Simulation summary

Compound; Space group; Functional; Remark; Highest optical phonon frequency at Γ [cm⁻¹]; experiment
tetragonal Sr₂ZnMoO₆; -; r2SCAN meta-GGA; without LO-TO splitting; 812; -
Hf1 Mo4 Na4 O16; I4₁/a; r2SCAN meta-GGA; without LO-TO splitting; 959; -
HfZrO4; P-4m2; DFT (PBEsol); without LO-TO splitting; 650; -
bromargyrite (AgBr); -; r2SCAN+rVV10; without LO-TO splitting; 92; highest zone-centre phonon 79 cm⁻¹ (290 K, far-infrared reflection)
β-SrCN2; R-3m; HSE06 hybrid DFT; without LO-TO splitting; 2061; -
F3 H2 N1 Zn2; C2; r2SCAN+rVV10; without LO-TO splitting; 3513; -
Ga1 O3 Pr1; Pnma; r2SCAN meta-GGA; without LO-TO splitting; 701; -
Pb2GaF7; Fm-3m; r2SCAN meta-GGA; without LO-TO splitting; 608; -
O6 Rb1 Te1 V1; P2₁; r2SCAN meta-GGA; without LO-TO splitting; 970; -
In2 O9 Te3; Pnma; r2SCAN meta-GGA; without LO-TO splitting; 731; -
Cs2 Ge1 O3; Cmcm; r2SCAN meta-GGA; without LO-TO splitting; 834; -
Cs2K8U5O20; I4/m; r2SCAN+rVV10; without LO-TO splitting; 803; -
Bi2 Hf1 O8 W1; C2; r2SCAN meta-GGA; without LO-TO splitting; 975; -
Ba1 O3 Ti1; I4cm; r2SCAN meta-GGA; without LO-TO splitting; 758; Ba1 O3 Ti1 (P4mm): highest zone-centre phonon 515 cm⁻¹ (single crystal, Raman)
YAc2ScO6; R3; r2SCAN meta-GGA; without LO-TO splitting; 660; -
BaCl2; P4/nmm; r2SCAN meta-GGA; without LO-TO splitting; 215; -
Ba3CaBr8; P-43m; r2SCAN+rVV10; without LO-TO splitting; 158; -
F6 Fr2 Ge1; Fm-3m; HSE06 hybrid DFT; without LO-TO splitting; 602; -
ordered K₀.₇Na₀.₃Cl; R-3m; r2SCAN meta-GGA; without LO-TO splitting; 224; -
KNbMoO6; Cc; r2SCAN meta-GGA; without LO-TO splitting; 962; -
LaLuO3; Pnma; r2SCAN meta-GGA; without LO-TO splitting; 633; -
Ac1 F3; Pmmn; DFT (PBEsol); without LO-TO splitting; 406; -
Ac2 O9 Zr3; P-1; r2SCAN meta-GGA; without LO-TO splitting; 764; -
TlI; Cmcm; r2SCAN+rVV10; without LO-TO splitting; 73; -